Calculated properties

When AuCu3-type Ga3Sc (-0.75% (111) biaxial strain) is calculated with DFT (PBEsol), the electronic DOS in a window of about ±0.2 eV centered on the Fermi energy is 0.429 states/eV per atom, the intraband plasma frequency ωp (isotropic average) is 6.899 eV, the ħω_p,ab is 6.865 eV, the Drude plasma frequency for light polarized along c is 6.966 eV, the directionally averaged resistivity–mean free path product is 9.200 10⁻¹⁶ Ω m² and the resistivity–mean free path product in the basal plane is 9.287 10⁻¹⁶ Ω m². Experimentally, MgS (Fm-3m) has a volume of 17.61 Å³/atom (diffraction). We ran DFT (PBEsol) on wurtzite MgS (P63mc) and found that its cell volume per atom is 22.5 Å³/atom. Experimentally, NTi (Fm-3m) has a volume of 9.51 Å³/atom (diffraction). When rock-salt NTi (Fm-3m, cubic) is calculated with r2SCAN meta-GGA, the cell volume per atom is 9.5 Å³/atom. Measurements on LaRbSe2 (R-3m) find a volume of 33.60 Å³/atom (153 K, diffraction). When rhombohedral LaRbSe2 (R-3m, rhombohedral) is calculated with DFT-LDA, the cell volume per atom is 31.9 Å³/atom.